Calculated properties

## xenotime-type GdAsO4
SevenNet-l3i5 (machine-learned potential) results
remark: without LO-TO splitting
highest optical phonon frequency at Γ: 829 1/cm
measured: highest zone-centre phonon 887 cm⁻¹ (polarised Raman)

## WMo5Pt2 [P-4m2, tetragonal]
PET-OMat-S (machine-learned potential) results
remark: without LO-TO splitting
highest optical phonon frequency at Γ: 252 1/cm

## InGa4PAs4 [R3m]
PET-OMat-S+D3(BJ) (machine-learned potential) results
remark: without LO-TO splitting
highest optical phonon frequency at Γ: 354 1/cm

## CaPdGa2Ge [I4mm]
PBEsol results
remark: without LO-TO splitting
highest optical phonon frequency at Γ: 232 1/cm

## CaSnPbTe3 [Imm2, orthorhombic]
r²SCAN results
remark: without LO-TO splitting
highest optical phonon frequency at Γ: 164 1/cm

## CdSbP [C2, monoclinic], +0.5% uniaxial strain along [100]
HSE06 results
remark: without LO-TO splitting
highest optical phonon frequency at Γ: 437 1/cm

## Pb2MgS3 [P-3m1, trigonal]
PBEsol results
remark: without LO-TO splitting
highest optical phonon frequency at Γ: 279 1/cm

## Sc2SbSe [R3m, rhombohedral]
PET-MAD-S 1.6 (machine-learned potential) results
remark: without LO-TO splitting
highest optical phonon frequency at Γ: 233 1/cm

## Pd3Se2 [R32, rhombohedral], at 2.5 GPa
PBEsol results
remark: without LO-TO splitting
highest optical phonon frequency at Γ: 235 1/cm

## Cu2Pt3 [P-3m1, trigonal]
MACE-MPA-0 (machine-learned potential) results
remark: without LO-TO splitting
highest optical phonon frequency at Γ: 220 1/cm

## Pd3In [Pm-3m, cubic], +1% uniaxial strain along [001]
PBEsol results
remark: without LO-TO splitting
highest optical phonon frequency at Γ: 205 1/cm

## BaSrSi [F-43m]
AM05 results
remark: without LO-TO splitting
highest optical phonon frequency at Γ: 180 1/cm

## AlInS2 [R-3m]
HSE06 results
remark: without LO-TO splitting
highest optical phonon frequency at Γ: 397 1/cm

## MgTiF6 [Fm-3m, cubic]
SOGGA results
remark: without LO-TO splitting
highest optical phonon frequency at Γ: 670 1/cm

## Hg4Se3S [Amm2], at 3 GPa
r²SCAN results
remark: without LO-TO splitting
highest optical phonon frequency at Γ: 268 1/cm

## CaYB2O6 [R-3], on the lattice of BaYB2O6
HSE06 results
remark: without LO-TO splitting
highest optical phonon frequency at Γ: 1182 1/cm

## triclinic CaGe2O5, +2% biaxial strain in the (100) plane
PBEsol results
remark: without LO-TO splitting
highest optical phonon frequency at Γ: 806 1/cm

## Cd7S2Se2Te3 [R3m, rhombohedral]
r²SCAN results
remark: without LO-TO splitting
highest optical phonon frequency at Γ: 281 1/cm

## Hf2N2Se [Immm]
PET-OMat-S (machine-learned potential) results
remark: without LO-TO splitting
highest optical phonon frequency at Γ: 653 1/cm

## WRuIr2 [I-4m2, tetragonal]
HSE12s results
remark: without LO-TO splitting
highest optical phonon frequency at Γ: 190 1/cm

## Ca2RhCuN [P4/mmm, tetragonal]
HSE06 results
remark: without LO-TO splitting
highest optical phonon frequency at Γ: 782 1/cm

## Zn2Ga3AlO8 [R-3m], -3% biaxial strain in the (0001) plane
PBEsol results
remark: without LO-TO splitting
highest optical phonon frequency at Γ: 739 1/cm

## Mg2CdHgSe4 [I-4, tetragonal]
PBEsol results
remark: without LO-TO splitting
highest optical phonon frequency at Γ: 286 1/cm

## I-Cu2WS4 [I-42m, tetragonal]
LDA results
remark: without LO-TO splitting
highest optical phonon frequency at Γ: 461 1/cm